Q: What does r2SCAN give for RbFeO₆I in P312, No. 149 (at 5 GPa)?
A: The maximum atom-resolved spin moment is 1.790 Bohr magnetons and the 50th-percentile optical transition energy is 5.398 eV.

Task: estimate the HSE06 result for pyrochlore Lu2V2O7 in Fd-3m (at 8 GPa).
Answer: maximum atom-resolved spin moment 0.994 Bohr magnetons
Experimentally, Lu2V2O7 (Fd-3m) at ambient pressure has an ordered moment of 0.97 μB (powder, for V, 5 K, SQUID saturation moment per V).

Task: estimate the HSE12 result for La₃MnAlS₇ in P6₃, No. 173 (spins ferromagnetic).
Answer: maximum atom-resolved spin moment 4.480 Bohr magnetons

Task: estimate the HSE12 result for WNb₂Cr₂N₅ in Imm2, No. 44.
Answer: maximum atom-resolved spin moment 2.526 Bohr magnetons

Task: estimate the PBEsol result for rokühnite (H₄FeO₂Cl₂) (+3% uniaxial strain along [001], other dimensions held).
Answer: maximum atom-resolved spin moment 3.544 Bohr magnetons and tension-positive uniaxial stress 1.352 GPa

Q: What does LDA give for Na2InNiF8 in P2/m?
A: The maximum atom-resolved spin moment is 0.771 Bohr magnetons.

Q: What does LDA+U give for Mn₂NiO₈ in P3̄, No. 147 (spins 120° spiral)?
A: The maximum atom-resolved spin moment is 1.525 Bohr magnetons and the ΔE with respect to the FM-start solution is 4.694 meV per Ni atom.

Q: What does optB86b-vdW+SOC give for Pt₄NiAg in P4/mmm, No. 123 (spins alternating (110) planes)?
A: The maximum atom-resolved spin moment is 0.243 Bohr magnetons and the magnitude of the largest atomic orbital magnetic moment is 0.004 Bohr magnetons.

Q: What does HSE12s give for Gd₃In₅O₁₂ in Ia3̄d, No. 230?
A: The maximum atom-resolved spin moment is 6.981 Bohr magnetons.

Task: estimate the HSE06 result for NiWO4 in P2/c (+1.5% uniaxial strain along [010]).
Answer: maximum atom-resolved spin moment 1.743 Bohr magnetons, strain energy 1.290 meV atom⁻¹ and tension-positive uniaxial stress 2.695 GPa
In experiments on NiWO4 (P2/c), the ordered moment is 2.25 μB (for Ni, by neutron diffraction, on a single crystal).

Task: estimate the r2SCAN result for CrGaBr₂F in P4/mmm, No. 123 (spins alternating (100) planes).
Answer: maximum atom-resolved spin moment 3.442 Bohr magnetons

Task: estimate the sX-LDA result for NaMoGa₂F₆ in Fm3̄m, No. 225.
Answer: maximum atom-resolved spin moment 2.672 Bohr magnetons